Computed values

DFT-HSE06 predicts that the (010) surface of Sc7Ge2Te2 (space group Imm2) (20.6 Å film) (remark: doubtful: it includes the strain energy of another functional's geometry) has a surface energy σ of 1.45 J/m2.
In the lab, WO3 (P4/nmm) shows a volume of 13.83 Å³/atom (diffraction). DFT-PBEsol predicts that alpha-tungstic oxide (space group P4/nmm) has a cell volume per atom of 13.9 Å3/atom.
r2SCAN+D3(BJ) predicts that Hf2SnS5Te (space group P3m1) has a lattice constant a of 3.688 Å and a unit cell dimension c of 18.22 Å.
DFT-HSE06 gives the (11-20) face of PtPd (space group P-6m2) (film thickness 4.1 Å) (remark: doubtful) a density of electronic states g(E) within roughly 0.2 eV on either side of the Fermi level of 1.294 states/eV per atom.
vdW-DF3-opt2 gives Pt5Zn (space group P4/mmm) a density of electronic states g(E) within roughly 0.2 eV on either side of the Fermi level of 1.259 states/eV per atom.
rMS-RPBEl gives lead diselenide (space group I4/mcm) a calculated E_LUMO − E_HOMO of 0.000 eV.
DFT-HSE06 gives Hf2Fe2Cu (space group C2/c) a calculated band-gap energy of 0.00 eV.
DFT-PBEsol predicts that KTiF2Cl2 (space group P4/mmm) has a density of electronic states g(E) within roughly 0.4 eV on either side of the Fermi level of 0.402 states/eV per atom, a spin polarization near EF of 95.27 % and a highest spin moment of any atom of 0.745 μ_B.
MS-B86bl predicts that Hf2TiSe4Te2 (space group Cm) (remark: doubtful: it includes the strain energy of another functional's geometry) has an enthalpy of formation of -1.08 eV atom⁻¹.
mBEEF gives a neutral In vacancy in In2GaP2As (space group P-3m1) (24-atom cell, from the pure elements) (remark: doubtful: it includes the strain energy of another functional's geometry) a formation enthalpy of 1.31 eV.
optPBE-vdW gives neutral O in an interstitial position in La3Zn8In3 (space group C2/m) (28 atoms per supercell) a density of electronic states g(E) within roughly 0.4 eV on either side of the Fermi level of 0.476 states/eV per atom.
DFT-r2SCAN gives MgLa2FeS6 (space group R-3) a magnetization M of 0.20 μ_B/atom.
BEEF-vdW gives a slab model of the (110) surface of Sr3CaZn2 (slab thickness of about 8 Å) a density of electronic states g(E) within roughly 0.2 eV on either side of the Fermi level of 0.963 states/eV per atom.
optPBE-vdW gives the (100) face of CaBe2Ge2-type TbIr2Si2 (film thickness 6.1 Å) a density of electronic states g(E) within roughly 0.2 eV on either side of the Fermi level of 1.349 states/eV per atom, a spin polarization near EF of -62.21 % and a highest spin moment of any atom of 5.681 μ_B.
PBEsol+DMFT gives Fe3Ge (space group Pm-3m) a maximum PM-phase persistent d-shell moment of 1.503 μ_B and a maximum equal-time d-shell moment of 2.178 μ_B.
DFT-r2SCAN gives the (010) face of La2AlSi (space group Pmc21) (film thickness 18.2 Å) an average nearest-neighbor distance ⟨dNN⟩ of 2.874 Å, a separation of the film's two opposite outermost atomic planes of 16.74 Å and a shortest interatomic distance of 2.563 Å.
DFT-PBEsol gives a Si atom occupying a B lattice site in potassium metaborate (space group R-3c) (site fraction 1/12) a total spin magnetic moment of the cell of 1 μ_B and a highest spin moment of any atom of 0.051 μ_B.
r2SCAN+D3(BJ) predicts that a neutral S interstitial in TaNbMo2S8 (space group Pmm2) (24 atoms per supercell) has a density of electronic states g(E) within roughly 0.4 eV on either side of the Fermi level of 0.176 states/eV per atom.
DFT-r2SCAN predicts that a slab model of the (010) surface of Rb2NiS2 (ca. 11 Å thick, in the ordered crystal's own setting, outermost S sites occupied by Se) (remark: doubtful: so small a gap may close between the k-points) has a calculated band-gap energy of 0.03 eV.
optB86b-vdW gives IrPt2AgO6 (space group R3) an enthalpy of formation of -0.46 eV atom⁻¹.
DFT-HSE06 gives a Pb atom occupying a Zr lattice site in ZrNb2CN2 (space group P-3m1) (site fraction 1/4) a ΔE_sub of 7.04 eV.
DFT-PBEsol gives a F atom occupying a C lattice site (next to 2 Hf, 1 Mo and 3 Zr) in HfZr2MoC4 (space group P-1) (site fraction 1/16) a ΔE_sub of -2.91 eV.
DFT-HSE06 gives a slab model of the (010) surface of magnesium telluride (slab thickness of about 14 Å) an electron affinity (EA) of 3.06 eV.
mBEEF predicts that Mg2Cu3Ga (space group P63/mmc) has a calculated band-gap energy of 0.00 eV.
PBEsol+D3(BJ) gives the (100) face of LaInOSe2 (space group P4/nmm) (film thickness 6.1 Å) a calculated smallest direct gap of 0.515 eV.
DSH+SOC predicts that ScInGaN3 (space group C2) has a calculated largest Eg near the Fermi energy of 3.108 eV and a calculated E_LUMO − E_HOMO of 3.108 eV.
DFT (LDA) gives wolframite-type iron(II) molybdate (space group P2/c) a magnetization M of 0.67 μ_B/atom.
PET-MAD-S 1.6 (machine-learned potential) predicts that AgCd2AlS4 (space group I-42m) (remark: without LO-TO splitting) has a highest phonon wavenumber at q = 0 (without LO–TO splitting) of 427 cm⁻¹.
DFT-r2SCAN gives CuIn6Sb2 (space group P-62m) a lattice constant a of 7.840 Å, a unit cell dimension c of 4.318 Å, a ρ of 7.194 g cm⁻³, an average nearest-neighbor distance ⟨dNN⟩ of 2.916 Å and a shortest interatomic distance of 2.844 Å.
DFT-r2SCAN gives a sheet of AgGeSeS2 (space group C2/m) (1 layer) a density of electronic states g(E) within roughly 0.2 eV on either side of the Fermi level of 0.586 states/eV per atom.
DFT-HSE06 predicts that MoPd3Rh5 (space group Imm2) has a density of electronic states g(E) within roughly 0.4 eV on either side of the Fermi level of 0.700 states/eV per atom.
PET-OMAD-S (machine-learned potential) gives the (100) face of AgAl (space group P4/nmm) (film thickness 4.3 Å) a surface energy σ of 1.20 J/m2.